First-principles data

Task: estimate the PET-OMat-S (machine-learned potential) result for Ti5TaSb2 (P-4m2).
Answer: enthalpy of formation -0.34 eV atom⁻¹

Task: estimate the LDA result for Sc₅AgS₈ (F-43m, no. 216).
Answer: enthalpy of formation -1.90 eV atom⁻¹

Task: estimate the rSCAN result for Pb3HgSTe3 (Pm).
Answer: enthalpy of formation -0.35 eV atom⁻¹

Task: estimate the rev-vdW-DF2 result for chalcopyrite CuAlSe₂ (remark: doubtful: it includes the strain energy of another functional's geometry).
Answer: enthalpy of formation -0.63 eV atom⁻¹

Task: estimate the SCAN+rVV10 result for HfGe (Pnma).
Answer: enthalpy of formation -0.75 eV atom⁻¹

Q: What does AM05 give for Sr₂LuAsO₆ (C2/m, no. 12)?
A: The enthalpy of formation is -2.73 eV atom⁻¹.

Task: estimate the r2SCAN result for Ca2MgS3 (Cc).
Answer: enthalpy of formation -1.98 eV atom⁻¹

Task: estimate the HSE06 result for BaPtS₆ (P-1, no. 2).
Answer: enthalpy of formation -0.69 eV atom⁻¹

Q: What does PET-OMat-S (machine-learned potential) give for Na₂ZnGeTe₄ (I-4, no. 82)?
A: The enthalpy of formation is -0.50 eV atom⁻¹.

Task: estimate the LDA result for Bi₂Se₃ (P2₁/m, no. 11).
Answer: enthalpy of formation -0.31 eV atom⁻¹
Measurements on Bi2Se3 (R-3m) find a formation enthalpy of -139 kJ/mol (at 298 K, by electromotive force measurements).

Q: What does SCAN give for MgHf3O4 (Pm-3m)?
A: The enthalpy of formation is -2.24 eV atom⁻¹.

Q: What does SevenNet-0 (machine-learned potential) give for LaScZn₄ (P6/mmm, no. 191)?
A: The enthalpy of formation is -0.39 eV atom⁻¹.

Q: What does vdW-DF-cx give for Zr₃NbN₄ (Pm-3m, no. 221) (remark: doubtful: it includes the strain energy of another functional's geometry)?
A: The enthalpy of formation is -1.99 eV atom⁻¹.

Q: What does rSCAN give for BaInAs (P3m1, no. 156)?
A: The enthalpy of formation is -0.88 eV atom⁻¹.

Task: estimate the PBEsol result for TiZr₃Nb₂N₆ (P-6m2, no. 187).
Answer: enthalpy of formation -1.65 eV atom⁻¹

Q: What does r2SCAN+rVV10 give for PbSnS₂ (Pmc2₁, no. 26)?
A: The enthalpy of formation is -0.66 eV atom⁻¹.

Task: estimate the PBEsol result for TaAu (Pmma, no. 51).
Answer: enthalpy of formation -0.06 eV atom⁻¹

Q: What does r2SCAN+rVV10 give for Ge2S2SeTe (P3m1)?
A: The enthalpy of formation is -0.15 eV atom⁻¹.

Task: estimate the HSE06 result for Ag₂Ga₂STe₃ (C2, no. 5).
Answer: enthalpy of formation -0.44 eV atom⁻¹

Q: What does r2SCAN give for MgTi2Pt2 (Immm)?
A: The enthalpy of formation is -0.75 eV atom⁻¹.

Task: estimate the r2SCAN result for GaP (P-6m2, no. 187).
Answer: enthalpy of formation 0.15 eV atom⁻¹
Experiment gives GaP (zincblende, F-43m) a formation enthalpy of -102.5 kJ/mol (300 K).

Q: What does PET-OMat-S (machine-learned potential) give for HfTi₂V₆Mn₃ (Immm, no. 71)?
A: The enthalpy of formation is -0.14 eV atom⁻¹.

Q: What does HSE06 give for Zr₂Ti₂BiSb (I4mm, no. 107)?
A: The enthalpy of formation is -0.58 eV atom⁻¹.

Task: estimate the r2SCAN+D3(BJ)-ATM result for NbOI₃ (C2/m, no. 12) (remark: doubtful: it includes the strain energy of another functional's geometry).
Answer: enthalpy of formation -1.41 eV atom⁻¹